Q: What does r²SCAN+rVV10 give for HgScGaI₆ (P312)?
A: The conduction-band effective mass is 0.75 mₑ.

Task: estimate the hybrid DFT (HSE06) result for Sr₃SiO (C222₁).
Answer: volume per atom 25.8 A^3/atom
Experimentally, Sr3SiO (Pnma) has a volume of 25.54 Å³/atom (diffraction).

Q: What does isotropic Eliashberg theory in PBEsol give for RaBaPt (R3m)?
A: The superconducting transition temperature from isotropic Eliashberg theory is 0.0 K.

Q: What does DFT (r2SCAN) give for KZnAs (P63/mmc)?
A: The formation energy per atom is -0.61 eV/atom.

Q: What does DFT (r2SCAN) give for cubic perovskite caesium cadmium fluoride?
A: The volume per atom is 17.9 A^3/atom.

Task: estimate the r²SCAN+rVV10 result for KBa₂NbS₄F₂ (P1̄).
Answer: B_0 26 GPa

Q: What does hybrid DFT (HSE06) give for thortveitite-type YDS?
A: The theoretical smallest valence-to-conduction band separation at the same k-point is 6.60 eV.

Task: estimate the DFT (r2SCAN) result for sodium cyanate (R3m).
Answer: total (electronic + ionic) dielectric constant 4.1